First-principles data

NbW3 (space group P4/mmm) by PET-MAD-S 1.6 (machine-learned potential) => VRH shear modulus G 102.8 GPa, Young's modulus (Voigt–Reuss–Hill average) 263.3 GPa, elastic constant C11 335.3 GPa, elastic constant C12 134.0 GPa, elastic constant C13 131.5 GPa, elastic constant C33 342.8 GPa
Cs3RbH4 (space group Pm-3m) by PET-OMAD-S (machine-learned potential) => VRH shear modulus G 7.37 GPa, Young's modulus (Voigt–Reuss–Hill average) 17.04 GPa, highest Γ-point phonon frequency of the simulation cell 564.9 cm^-1, ΔH_mix relative to CsH (Fm-3m) and RbH (Fm-3m) 5.835 meV atom⁻¹, VRH Poisson's ratio 0.156, isotropic aggregate VP 2.292 km/s
zincblende beryllium selenide (space group F-43m) by DFT-PBEsol => VRH shear modulus G 53.79 GPa, Young's modulus (Voigt–Reuss–Hill average) 131.8 GPa, elastic constant C11 131.6 GPa, elastic constant C12 54.28 GPa, elastic constant C44 67.12 GPa
AlN (space group F-43m) by DFT-PBE => VRH shear modulus G 120.6 GPa, Young's modulus (Voigt–Reuss–Hill average) 299.8 GPa, elastic constant C11 283.0 GPa, elastic constant C12 149.8 GPa, elastic constant C44 179.4 GPa, highest Γ-point phonon frequency of the simulation cell 696.3 cm^-1; vs lab value: AlN (P63mc): shear modulus = 130 GPa, Young's modulus = 340 GPa (ceramic, 98% AlN)
GeSi3 (space group P-4m2), (110) biaxial strain, ε = +1.2% by DFT-PBEsol => VRH shear modulus G 58.96 GPa, Young's modulus (Voigt–Reuss–Hill average) 142.7 GPa, energy relative to the unstrained structure 2.876 meV atom⁻¹, mean in-plane stress σ∥ (positive = tensile) 1.844 GPa, VRH Poisson's ratio 0.210, isotropic aggregate VP 7.179 km/s
cubic aluminum phosphide, +1.2% shear, axes [110] and [001] by DFT-PBEsol => VRH shear modulus G 46.04 GPa, Young's modulus (Voigt–Reuss–Hill average) 117.4 GPa, energy relative to the unstrained structure 0.553 meV atom⁻¹, shear stress 0.721 GPa, VRH Poisson's ratio 0.274
SrHgO2 (space group R-3m) by DFT-PBEsol => VRH shear modulus G 14.34 GPa, Young's modulus (Voigt–Reuss–Hill average) 39.95 GPa, elastic constant C11 77.10 GPa, elastic constant C12 34.18 GPa, elastic constant C13 50.84 GPa
In4P3Bi (space group I-42m) by DFT-PBEsol => VRH shear modulus G 25.94 GPa, Young's modulus (Voigt–Reuss–Hill average) 67.42 GPa, elastic constant C11 79.23 GPa, elastic constant C12 44.33 GPa, elastic constant C13 44.72 GPa, elastic constant C33 78.35 GPa
TaP2 (tantalum diphosphide) (space group C2/m) by PET-OMAD-S (machine-learned potential) => VRH shear modulus G 101.4 GPa, Young's modulus (Voigt–Reuss–Hill average) 251.5 GPa, VRH Poisson's ratio 0.240, isotropic aggregate VP 5.857 km/s, transverse acoustic velocity vT in polycrystalline form 3.427 km/s, Debye temperature (elastic) 453.1 K
InGaN2 (space group R3m), -0.5% uniaxial strain along [0001] by DFT-PBEsol => VRH shear modulus G 69.74 GPa, Young's modulus (Voigt–Reuss–Hill average) 182.3 GPa, elastic constant C11 263.7 GPa, elastic constant C12 102.2 GPa, elastic constant C13 91.91 GPa
K4I3F (space group Pm-3m) by DFT-PBEsol => VRH shear modulus G 6.95 GPa, Young's modulus (Voigt–Reuss–Hill average) 17.75 GPa, highest Γ-point phonon frequency of the simulation cell 138.2 cm^-1, VRH Poisson's ratio 0.278, isotropic aggregate VP 2.775 km/s, transverse acoustic velocity vT in polycrystalline form 1.538 km/s
Si2GeSn (space group Pmm2) by DFT-PBEsol => VRH shear modulus G 44.35 GPa, Young's modulus (Voigt–Reuss–Hill average) 110.1 GPa, VRH Poisson's ratio 0.241, empirically estimated Vickers hardness 6.696 GPa, isotropic aggregate VP 5.493 km/s, transverse acoustic velocity vT in polycrystalline form 3.208 km/s
CaNi2Si2 (space group I4/mmm) by PET-OMAD-S (machine-learned potential) => VRH shear modulus G 51.61 GPa, Young's modulus (Voigt–Reuss–Hill average) 133.6 GPa, elastic constant C11 188.0 GPa, elastic constant C12 41.47 GPa, elastic constant C13 86.94 GPa, elastic constant C33 169.1 GPa
Ba2Mg4Sb3As (space group Cm) by DFT-PBEsol => VRH shear modulus G 27.37 GPa, Young's modulus (Voigt–Reuss–Hill average) 67.28 GPa, highest Γ-point phonon frequency of the simulation cell 270.4 cm^-1, ΔH_mix relative to BaMg2Sb2 (P-3m1) and BaMg2As2 (P-3m1) 12.40 meV atom⁻¹, VRH Poisson's ratio 0.229, isotropic aggregate VP 4.184 km/s
Sr2CaNSb (space group P4/mmm) by PET-OMAD-S (machine-learned potential) => VRH shear modulus G 42.60 GPa, Young's modulus (Voigt–Reuss–Hill average) 100.6 GPa, highest Γ-point phonon frequency of the simulation cell 277.0 cm^-1, VRH Poisson's ratio 0.181, isotropic aggregate VP 4.880 km/s, transverse acoustic velocity vT in polycrystalline form 3.046 km/s
B1 lithium hydride by DFT-PBE => VRH shear modulus G 43.15 GPa, Young's modulus (Voigt–Reuss–Hill average) 92.83 GPa, elastic constant C11 84.14 GPa, elastic constant C12 12.62 GPa, elastic constant C44 48.92 GPa, highest Γ-point phonon frequency of the simulation cell 1036 cm^-1; vs lab value: shear modulus = 35.6 GPa (powder, ultrasonic pulse-echo), Young's modulus = 79.3 GPa (polycrystal, 298 K, 7Li isotope, Voigt average of single-crystal constants, ultrasound), C11 = 67.5 GPa (NaCl type, single crystal, 298 K, 7Li isotope, ultrasonic), C12 = 14.9 GPa (298 K, adiabatic, 7Li isotope), C44 = 45.9 GPa (single crystal, 298 K, 7Li isotope, adiabatic)
gamma-MoC (space group P-6m2), at 10 GPa by PET-OMAD-S (machine-learned potential) => VRH shear modulus G 230.6 GPa, Young's modulus (Voigt–Reuss–Hill average) 572.0 GPa, elastic constant C11 621.2 GPa, elastic constant C12 199.6 GPa, elastic constant C13 214.5 GPa, elastic constant C33 838.4 GPa
CsCl-type cesium bromide by DFT-PBEsol => VRH shear modulus G 9.53 GPa, Young's modulus (Voigt–Reuss–Hill average) 23.83 GPa, elastic constant C11 31.20 GPa, elastic constant C12 8.25 GPa, elastic constant C44 8.42 GPa, highest Γ-point phonon frequency of the simulation cell 75.31 cm^-1; vs lab value: shear modulus = 8.8 GPa (cubic, polycrystal, 293 K), Young's modulus = 22 GPa, C11 = 30.63 GPa (CsCl type, single crystal, 298 K, adiabatic), C12 = 8.27 GPa (CsCl type, single crystal, 286 K), C44 = 7.6 GPa (single crystal, 298 K, adiabatic)
Ga2Ge (space group I4/mcm) by MACE-MPA-0 (machine-learned potential) => VRH shear modulus G 6.67 GPa, Young's modulus (Voigt–Reuss–Hill average) 19.21 GPa, elastic constant C11 60.96 GPa, elastic constant C12 47.12 GPa, elastic constant C13 50.39 GPa, elastic constant C33 65.62 GPa
B2 VRu (space group Pm-3m) by DFT-PBEsol => VRH shear modulus G 88.62 GPa, Young's modulus (Voigt–Reuss–Hill average) 240.2 GPa, elastic constant C11 361.7 GPa, elastic constant C12 233.3 GPa, elastic constant C44 110.0 GPa, VRH Poisson's ratio 0.355
ScCu2Al (space group Fm-3m), on the lattice of ScCu2Ga by PET-OMAD-S (machine-learned potential) => VRH shear modulus G 47.55 GPa, Young's modulus (Voigt–Reuss–Hill average) 125.2 GPa, elastic constant C11 149.8 GPa, elastic constant C12 95.19 GPa, elastic constant C44 68.93 GPa, VRH Poisson's ratio 0.316
C (space group Fd-3m) by DFT-PBEsol => VRH shear modulus G 526.0 GPa, Young's modulus (Voigt–Reuss–Hill average) 1136 GPa, elastic constant C11 1069 GPa, elastic constant C12 141.5 GPa, elastic constant C44 572.3 GPa; vs lab value: shear modulus = 535.7 GPa (diamond), Young's modulus = 1000 GPa (diamond, type IIa), C11 = 1077 GPa (diamond, single crystal, 298 K), C12 = 125 GPa (diamond, 300 K), C44 = 576 GPa (cubic, single crystal)
Pt2CuAl (space group P4/mmm) by PET-OMAD-S (machine-learned potential) => VRH shear modulus G 84.88 GPa, Young's modulus (Voigt–Reuss–Hill average) 222.9 GPa, elastic constant C11 306.0 GPa, elastic constant C12 141.4 GPa, elastic constant C13 159.3 GPa, elastic constant C33 259.0 GPa
MgZnTe2 (space group P-4m2) by PET-OMAD-S (machine-learned potential) => VRH shear modulus G 16.07 GPa, Young's modulus (Voigt–Reuss–Hill average) 42.65 GPa, elastic constant C11 66.82 GPa, elastic constant C12 20.68 GPa, elastic constant C13 34.53 GPa, elastic constant C33 57.08 GPa
cubic lithium sulfide, +4.5% shear, axes [110] and [001] by DFT-PBEsol => VRH shear modulus G 33.43 GPa, Young's modulus (Voigt–Reuss–Hill average) 79.24 GPa, energy relative to the unstrained structure 3.250 meV atom⁻¹, shear stress 1.532 GPa, VRH Poisson's ratio 0.185
Cs4I3Cl (space group Im-3m) by DFT-PBEsol => VRH shear modulus G 8.26 GPa, Young's modulus (Voigt–Reuss–Hill average) 20.59 GPa, highest Γ-point phonon frequency of the simulation cell 78.26 cm^-1, VRH Poisson's ratio 0.246, isotropic aggregate VP 2.323 km/s, transverse acoustic velocity vT in polycrystalline form 1.348 km/s
HfMoVC2 (space group R3m) by SevenNet-0 (machine-learned potential) => VRH shear modulus G 74.16 GPa, Young's modulus (Voigt–Reuss–Hill average) 202.0 GPa, elastic constant C11 338.9 GPa, elastic constant C12 177.8 GPa, elastic constant C13 192.2 GPa, elastic constant C33 405.2 GPa
double perovskite Rb2NaInF6, using the Cs2NaInF6 cell parameters by DFT-PBEsol => VRH shear modulus G 17.09 GPa, Young's modulus (Voigt–Reuss–Hill average) 42.56 GPa, elastic constant C11 52.60 GPa, elastic constant C12 15.43 GPa, elastic constant C44 16.16 GPa
In2AlP2As (space group I-4m2) by PET-OMAD-S (machine-learned potential) => VRH shear modulus G 30.66 GPa, Young's modulus (Voigt–Reuss–Hill average) 79.68 GPa, elastic constant C11 115.3 GPa, elastic constant C12 31.71 GPa, elastic constant C13 52.54 GPa, elastic constant C33 92.04 GPa
ferroelectric lithium niobate, 4 GPa by PET-OMAD-S (machine-learned potential) => VRH shear modulus G 71.91 GPa, Young's modulus (Voigt–Reuss–Hill average) 181.8 GPa, elastic constant C11 222.3 GPa, elastic constant C12 65.90 GPa, elastic constant C13 86.73 GPa, elastic constant C33 235.5 GPa; vs lab value: LiNbO3 (R3c) at ambient pressure: shear modulus = 68 GPa, Young's modulus = 170 GPa, C12 = 53 GPa (single crystal, constant field), C13 = 75 GPa (single crystal, constant field), C33 = 242.4 GPa (single crystal); LiNbO3 (trigonal, R3c) at ambient pressure: C11 = 200 GPa (single crystal, 298 K, adiabatic)
HfTiNi2Sn2 (space group P-4m2) by PET-OMAD-S (machine-learned potential) => VRH shear modulus G 69.27 GPa, Young's modulus (Voigt–Reuss–Hill average) 175.8 GPa, highest Γ-point phonon frequency of the simulation cell 250.5 cm^-1, ΔH_mix relative to HfNiSn (F-43m) and TiNiSn (F-43m) 9.404 meV atom⁻¹, VRH Poisson's ratio 0.269, isotropic aggregate VP 4.905 km/s
BeAl2Rh3 (space group P-3m1) by PET-OMAD-S (machine-learned potential) => VRH shear modulus G 99.71 GPa, Young's modulus (Voigt–Reuss–Hill average) 255.2 GPa, highest Γ-point phonon frequency of the simulation cell 350.5 cm^-1, ΔH_mix relative to BeRh (Pm-3m) and AlRh (Pm-3m) -12.04 meV atom⁻¹, VRH Poisson's ratio 0.280, isotropic aggregate VP 6.246 km/s